Simulation summary

1. cubic cadmium fluoride, (001) plane strained biaxially by +0.8%: AM05 volume 13.4 Å³/atom; vs measured: unstrained CdF2 (Fm-3m): volume = 13.03 Å³/atom (diffraction)
2. D03 TaW3: PBEsol density of states within about 0.4 eV of the Fermi level 0.403 states/eV per atom, shear modulus (Hill average) 131.9 GPa, Young's modulus (Hill average) 344.8 GPa, highest zone-centre vibration of the computed cell 204.9 cm⁻¹, energy of mixing from W and Ta in the Im-3m structure -90.86 meV/atom, Poisson's ratio (Hill average) 0.307
3. 2H-LiNbS2 (space group P63/mmc), under an applied pressure of 3 GPa: GW (G0W0@PBE) calculated band gap 1.06 eV
4. TiMoN2 (space group Imm2): PET-MAD-S 1.6 (machine-learned potential) (remark: without LO-TO splitting) highest zone-center phonon frequency 593 cm-1
5. potassium (space group Im-3m): r²SCAN+rVV10 density of states within about 0.2 eV of the Fermi level 0.684 states/eV per atom, mean Fermi velocity 9.155 10⁵ m/s
6. Li2Zn2AsP (space group P-4m2), 2 + 2 superlattice: PET-MAD-S 1.6+D3(BJ) (machine-learned potential) formation energy -0.67 eV/atom
7. RuVN2 (space group P-6m2): r2SCAN (remark: without LO-TO splitting) highest zone-center phonon frequency 615 cm-1
8. fluorite TiO2 (space group Fm-3m): PBEsol volume 9.1 Å³/atom; vs measured: TiO2 (P42/mnm): volume = 10.41 Å³/atom (diffraction)